Computed values

PBE0 gives tetragonal O₃SnTi a calculated minimum vertical band gap of 3.976 eV.

vdW-DF-cx gives Mn₈N (manganese nitride) in Fm-3m, No. 225 (remark: doubtful) a D(E) averaged from about 0.2 eV below to about 0.2 eV above EF of 0.885 states/eV per atom, a DOS spin polarization near EF of -28.28 % and a largest atomic spin magnetic moment of 2.032 Bohr magnetons.

As measured, SiV3 (Pm-3n) has a C11 of 287.3 GPa (A15, single crystal, 298 K), a C12 of 151 GPa (single crystal, 77 K, ultrasonic) and a C44 of 77.1 GPa (single crystal, 77 K, ultrasonic). PBEsol predicts that A15 SiV₃ has a D(E) averaged from about 0.2 eV below to about 0.2 eV above EF of 1.528 states/eV per atom, a c11 of 265.3 GPa, a c12 of 177.1 GPa and a c44 of 55.51 GPa.

Experimentally, FeCo2Ge (Fm-3m) has a saturation moment per atom of 1.525 μB (polycrystal, magnetometry). PBEsol+SOC gives Heusler FeCo2Ge in Fm-3m a net magnetic moment μ of 1.37 Bohr magnetons per atom.